First-principles data

* hexagonal intermetallic BaAgBi (P63/mmc): LDA volume 31 Å³ per atom [expt.: volume = 32.17 Å³/atom (293 K, diffraction)]
* cubic Na3SbSe4, under biaxial strain of +1.5% in the (001) plane: r²SCAN energy relative to the unstrained cell 1.630 meV/atom, mean in-plane stress, positive in tension 0.590 GPa
* tetragonal intermetallic TiCu2Al (P4mm): PBEsol elastic constant C13 133.0 GPa, elastic constant C33 145.1 GPa, elastic constant C44 104.1 GPa, Drude plasma energy (mean over directions) 4.507 eV, Drude plasma energy (in the basal plane) 4.378 eV, Drude plasma energy (along c) 4.755 eV
* cubic lithium zinc germanide Li2ZnGe (F-43m): PBEsol shear modulus (Hill average) 44.05 GPa, Young's modulus (Hill average) 104.2 GPa, elastic constant C11 87.03 GPa, elastic constant C12 38.60 GPa, elastic constant C44 65.72 GPa, Poisson's ratio (Hill average) 0.183